compound & space group & system & experimental value & method & remark & result \\
\hline
C$_4$H$_5$BrN$_2$O & #2 & -3% (001) biaxial strain, out-of-plane dimension fixed & - & HSE06+D3 & - & calculated minimum vertical band gap 5.160 eV \\
Sc$_3$Ni$_4$Zn$_2$ & #12 & - & - & DFT-PBEsol & - & formation energy -0.42 eV/atom \\
CaTaNbIr$_3$ & #139 & - & - & DFT-PBEsol & - & atomic volume 16.8 Å^3/atom \\
BaLaFeSnO$_6$ & #7 & spin-polarized, FM & - & DFT-HSE06 & - & largest on-site spin moment 4.216 μ_B \\
Sr$_2$CoB$_2$O$_6$ & #12 & +3% (001) biaxial strain, out-of-plane dimension fixed & - & DFT-r2SCAN & - & largest on-site spin moment 2.707 μ_B \\
Cu$_3$AuS$_2$ & #155 & - & - & DFT-PBEsol & - & hole effective mass m$_h$* harmonically averaged over directions 1.200 mₑ \\
MgTl$_2$CdF$_6$ & #123 & at 12 GPa & - & GLLB-SC & - & electron band mass 0.49 mₑ \\
ScV$_2$B$_6$ & #191 & - & - & HSE12 & - & bulk modulus K 274 GPa \\
Mg2Cd4Se2S3Te & Cm & - & - & PBE0-1/3 & - & calculated band gap 3.03 eV \\
C$_4$H$_{12}$I$_2$CuN$_{20}$ & #104 & - & - & DFT (LDA) & - & largest on-site spin moment 0.565 μ_B \\
C$_4$H$_{16}$B$_5$NO$_{11}$ & #1 & +0.75% isotropic strain within the (001) plane & - & r²SCAN+D3(BJ) & doubtful: the cell isn't fully relaxed & electron band mass 0.71 mₑ \\
L12 ZrPt$_3$ & - & - & ZrPt3 (P63/mmc): formation enthalpy = -552 kJ/mol (298 K) & PET-OMAD-S (machine-learned potential) & - & formation energy -1.05 eV/atom \\
Al3 Ce1 Cu2 & P6/mmm, No. 191 & - & - & DFT-PBEsol & - & magnetization M 0.09 μ_B/atom \\
calcium disilicide & #212 & - & CaSi2 (3-layer polytype, R-3m): band gap = 0 eV (metallic, no gap) & DFT-r2SCAN & - & calculated band gap 0.00 eV \\
CaZrSeO$_6$ & #149 & - & - & DFT-HSE06 & - & calculated minimum vertical band gap 4.097 eV \\
1T'-tantalum ditelluride & #12 & at 3 GPa & TaTe2 (C2/m) at ambient pressure: volume = 26.32 Å³/atom (diffraction) & rev-vdW-DF2 & - & atomic volume 24.9 Å^3/atom \\
MnCoAl$_2$ & #123 & - & - & DFT-HSE06 & - & density of states within about 0.2 eV of the Fermi energy 0.278 states/eV per atom; spin polarization near the Fermi level -27.42 %; largest on-site spin moment 3.744 μ_B \\
Pb5Mg2Se2Te5 & R3m & +0.5% biaxial strain in the (0001) plane & - & DFT-HSE06 & - & calculated minimum vertical band gap 0.985 eV; strain energy E$_s$ 0.330 meV per atom; mean in-plane stress (negative in compression) 0.357 GPa \\
Zr4MoN3 & P63/mmc & - & - & LAK & - & density of states within about 0.4 eV of the Fermi energy 0.530 states/eV per atom \\
lanthanum fluoride & #59 & - & - & DFT (LDA) & - & electron band mass 5.51 mₑ \\
Rb$_2$InGaAs$_2$O & #8 & at 2 GPa & - & DFT-HSE06 & - & longest Rb–neighbour distance in the first coordination sphere 3.038 angstrom; (V − V$_0$)/V$_0$ -5.996 % \\
ordered ZnS$_{0.5}$Se$_{0.5}$ & #160 & - & - & GLLB-SC & - & hole effective mass m$_h$* harmonically averaged over directions 0.334 mₑ \\
W$_2$RuNi$_2$Si$_4$ & #156 & - & - & DFT-r2SCAN & - & lattice constant a 3.919 angstrom; cell length c 9.949 angstrom; density ρ 8.765 g/cc; average distance from each atom to its closest neighbor 2.389 angstrom \\
RaAgSF & #129 & uniaxial strain ∥ [001]: +3%, transverse dimensions constant & - & DFT-r2SCAN & - & electron band mass 0.30 mₑ \\
MgZrNi$_2$ & #131 & - & - & AM05 & doubtful: it includes the strain energy of another functional's geometry & E − E(Fm$\bar{3}$m ordering) 68.00 meV per atom \\
C4H10N4Te2 & P-1 & at 4 GPa & - & vdW-DF2 & - & electron band mass 2.58 mₑ \\
PtAu2AgIn2 & R3m & - & - & DFT-PBEsol & - & density of states within about 0.2 eV of the Fermi energy 0.394 states/eV per atom \\
iron & #225 & +1.5% strain applied along the [111] axis & unstrained Fe (Fm-3m): volume = 11.58 Å³/atom (diffraction) & DFT-PBEsol & - & atomic volume 10.0 Å^3/atom \\
La2Ti2HfZrPt4 & C222 & - & - & DFT-r2SCAN & - & atomic volume 22.1 Å^3/atom \\
Cd3Zn3S2Se4 & Pm & - & - & Stillinger-Weber (force field) & without LO-TO splitting & highest phonon wavenumber at q = 0 (without LO–TO splitting) 427 cm-1 \\
ScGeSbSe$_4$ & #160 & - & - & rev-vdW-DF2 & - & atomic volume 24.9 Å^3/atom \\
La$_3$Rh$_2$NiSn$_3$ & #189 & - & - & DFT-HSE06 & - & stiffness matrix element C33 160.0 GPa; stiffness matrix element C44 51.49 GPa; Poisson's ratio from the Hill-averaged bulk and shear moduli 0.304; longitudinal sound velocity v$_l$ (polycrystalline) 4.268 km s⁻¹; shear sound speed (polycrystalline) 2.266 km s⁻¹; θ$_D$ from elastic constants 267.3 K \\